We ran r²SCAN on Li3AsSe3S (space group Cm, #8) and found that its mean atomic volume is 23.0 Å3/atom. When Na2ZnO2 (space group I4/mmm) is calculated with r²SCAN, the mean atomic volume is 14.1 Å3/atom. When YSO (space group Cmce) is calculated with HSE06, the mean atomic volume is 16.5 Å3/atom. We ran PBEsol on cubic indium(III) nitride (-1.5% (110) biaxial strain) and found that its mean atomic volume is 15.2 Å3/atom. Experiment gives unstrained InN (P63mc) a volume of 15.39 Å³/atom (diffraction). We ran HISS on NaICl (space group P1, #1) and found that its mean atomic volume is 33.3 Å3/atom. When AgSb3S6 (space group C2/m, #12) is calculated with HISS, the mean atomic volume is 23.7 Å3/atom. When In5Al3N8 (space group Cm, #8) is calculated with HSE06, the mean atomic volume is 13.4 Å3/atom. When MgCdHgZnSe4 (space group Pm) is calculated with MACE-MPA-0 (machine-learned potential), the mean atomic volume is 27.9 Å3/atom. When Ta2FeCoPd4 (space group Cmmm, #65) is calculated with PBEsol, the mean atomic volume is 14.1 Å3/atom. We ran PET-OMat-S (machine-learned potential) on Li4In3Ga (space group P4/mmm, #123) (remark: doubtful: it relaxed to a cell whose proportions differ from the given one's by over 8%) and found that its mean atomic volume is 18.7 Å3/atom. We ran r²SCAN on lead(II) selenide (PbSe) (space group R3m, #160) and found that its mean atomic volume is 34.4 Å3/atom. Measurements on PbSe (Fm-3m) find a volume of 28.45 Å³/atom (120 K, diffraction). We ran r²SCAN on SnGe2Si5 (space group P-42m, #111) (uniaxial strain ε = -1% along [001]) and found that its mean atomic volume is 22.3 Å3/atom. When indium monoselenide (InSe) (space group C2/m, #12) (uniaxial strain ε = -4.5% along [001]) is calculated with rVV10 (remark: doubtful: it relaxed to a cell whose proportions differ from the given one's by over 8%), the mean atomic volume is 27.3 Å3/atom. We ran r²SCAN on Ta2WTi (space group Fm-3m, #225) and found that its mean atomic volume is 17.1 Å3/atom. When LiRh2Si (space group Immm, #71) is calculated with HSE06, the mean atomic volume is 11.7 Å3/atom. When SrAu2Al3 (space group P6/mmm, #191) is calculated with BEEF-vdW, the mean atomic volume is 20.6 Å3/atom.